Computed values

We ran DFT (PBEsol) on ZrNiAuAl (space group P3̄m1, trigonal) (remark: without LO-TO splitting) and found that its highest-frequency Γ mode without LO–TO splitting is 326 cm⁻¹.
We ran PET-OMat-S (machine-learned potential) on TiNiB₄ (space group Cmmm, orthorhombic) (remark: without LO-TO splitting) and found that its highest-frequency Γ mode without LO–TO splitting is 1054 cm⁻¹.
We ran PBEsol+D4 on Na₂MgSiSe₄ (space group I4̄2m, tetragonal) (remark: without LO-TO splitting) and found that its highest-frequency Γ mode without LO–TO splitting is 411 cm⁻¹.
When Cd3ZnS3Te (space group P3m1) (+3% biaxial strain in the (0001) plane) is calculated with PET-OMat-S (machine-learned potential) (remark: without LO-TO splitting), the highest-frequency Γ mode without LO–TO splitting is 296 cm⁻¹.
When Cu2MgSiSe2Te2 (space group Fmm2) is calculated with DFT (PBEsol) (remark: without LO-TO splitting), the highest-frequency Γ mode without LO–TO splitting is 374 cm⁻¹.
When PbZrO₃ (space group R3̄c, rhombohedral) is calculated with DFT (PBEsol) (remark: without LO-TO splitting), the highest-frequency Γ mode without LO–TO splitting is 774 cm⁻¹.
When Li₂GeSe₂Te (space group Imm2, orthorhombic) (+1.5% (001) biaxial strain) is calculated with r2SCAN meta-GGA (remark: without LO-TO splitting), the highest-frequency Γ mode without LO–TO splitting is 353 cm⁻¹.
When SrO3 (space group Aea2) is calculated with r2SCAN meta-GGA (remark: without LO-TO splitting), the highest-frequency Γ mode without LO–TO splitting is 918 cm⁻¹.
When GePbC₃ (space group R3̄m, rhombohedral) is calculated with r²SCAN+rVV10 (remark: without LO-TO splitting), the highest-frequency Γ mode without LO–TO splitting is 1067 cm⁻¹.
When Nb₂Mo₄RhPt (space group Pmmm, orthorhombic) is calculated with DFT (PBEsol) (remark: without LO-TO splitting), the highest-frequency Γ mode without LO–TO splitting is 323 cm⁻¹.
When P₂SSe₂ (space group C2/m, monoclinic) is calculated with r²SCAN+D3(BJ) (remark: without LO-TO splitting), the highest-frequency Γ mode without LO–TO splitting is 475 cm⁻¹.
We ran WC on Li₅Pt (space group P4/mmm, tetragonal) (remark: without LO-TO splitting) and found that its highest-frequency Γ mode without LO–TO splitting is 465 cm⁻¹.
We ran r2SCAN meta-GGA on Sn₃Ge₅ (space group Cm, monoclinic) (+1% (001) biaxial strain) (remark: without LO-TO splitting) and found that its highest-frequency Γ mode without LO–TO splitting is 258 cm⁻¹.
We ran r2SCAN meta-GGA on In₆P₅As (space group P4̄m2, tetragonal) (remark: without LO-TO splitting) and found that its highest-frequency Γ mode without LO–TO splitting is 333 cm⁻¹.
We ran DFT (PBEsol) on chalcopyrite CuInS2 (space group I-42d) (at 1.5 GPa) (remark: without LO-TO splitting) and found that its highest-frequency Γ mode without LO–TO splitting is 329 cm⁻¹. Experiment gives CuInS2 (I-42d) at ambient pressure a highest zone-centre phonon of 328 cm⁻¹ (infrared spectroscopy).
We ran DFT (PBEsol) on PbSc2RuO6 (space group R3) (+1% biaxial strain in the (0001) plane) (remark: without LO-TO splitting) and found that its highest-frequency Γ mode without LO–TO splitting is 610 cm⁻¹.